PBEsol run on TaSe2, sheet finished: ΔHf = -0.81 eV atom⁻¹
PBE run on La2NiHfO6 (space group P4/mmm) (remark: doubtful: it includes the strain energy of another functional's geometry) finished: ΔHf = -2.81 eV atom⁻¹
PBE run on Sr2ZrTiO6 (space group I4/m) finished: ΔHf = -3.21 eV atom⁻¹
optB88-vdW run on Au2GeS3 (space group Cc) finished: ΔHf = -0.15 eV atom⁻¹
r2SCAN run on Co3PdSi4 (space group R3) (remark: doubtful: it includes the strain energy of another functional's geometry) finished: ΔHf = -0.39 eV atom⁻¹
PBE run on ordered CuS0.6Se0.4 (space group R3m) finished: ΔHf = -0.15 eV atom⁻¹
vdW-DF2 run on Cd3S2Se (space group Cm) finished: ΔHf = -0.80 eV atom⁻¹
PBE+D3(BJ) run on AsGaSe2Te (space group R3m) finished: ΔHf = -0.26 eV atom⁻¹
PW91 run on Ga2AlN3 (space group P3m1), P3m1-type order, 33% pairs of dissimilar atoms (remark: doubtful: it includes the strain energy of another functional's geometry) finished: ΔHf = -0.82 eV atom⁻¹
PBE run on K2AuMnF6 (space group Fm-3m) (remark: doubtful: it includes the strain energy of another functional's geometry) finished: ΔHf = -2.31 eV atom⁻¹
PBE run on Er2V4Al3C3 (space group Cmcm) finished: ΔHf = -0.54 eV atom⁻¹
PBEsol run on ordered Si2.5Ge0.5P4 (space group Cc) finished: ΔHf = 0.01 eV atom⁻¹
PBEsol run on Sn2SiGeTe8 (space group Pmmm) finished: ΔHf = 0.19 eV atom⁻¹
PBE run on Cd6S5Te (space group P3m1) (remark: doubtful: it includes the strain energy of another functional's geometry) finished: ΔHf = -0.59 eV atom⁻¹
PBEsol run on ZrMoCN (space group P3m1) finished: ΔHf = -0.55 eV atom⁻¹
PET-OMat-S (machine-learned potential) run on Mn2NiCuSb2 (space group R3m) finished: ΔHf = -0.07 eV atom⁻¹
SCAN run on Sr2Mn2O5 (space group Pbam) (remark: not the ground state; doubtful: it includes the strain energy of another functional's geometry) finished: ΔHf = -2.68 eV atom⁻¹
PET-MAD-S 1.6 (machine-learned potential) run on pyrite-type ZnSe2 (remark: doubtful: it includes the strain energy of another functional's geometry) finished: ΔHf = -0.44 eV atom⁻¹
PBE run on ordered Hf0.25Ti0.75Si (space group P2_1/m) finished: ΔHf = -0.77 eV atom⁻¹
LDA run on Ga2Al4N3Sb3 (space group P3m1) (remark: doubtful: it includes the strain energy of another functional's geometry) finished: ΔHf = -0.49 eV atom⁻¹
r2SCAN run on InAlO3 (space group R3m) finished: ΔHf = -2.58 eV atom⁻¹
PBEsol run on SrAl2ZrO6 (space group P4/mmm) finished: ΔHf = -3.00 eV atom⁻¹
LAK run on baddeleyite TiO2 (remark: doubtful: it includes the strain energy of another functional's geometry) finished: ΔHf = -3.37 eV atom⁻¹; vs experiment: TiO2 (P42/mnm): formation enthalpy -943.9 kJ/mol (298 K, CODATA review of thermochemical data)
MACE-MPA-0+D3(BJ) (machine-learned potential) run on In2GaAl3N6 (space group Cm) finished: ΔHf = -0.85 eV atom⁻¹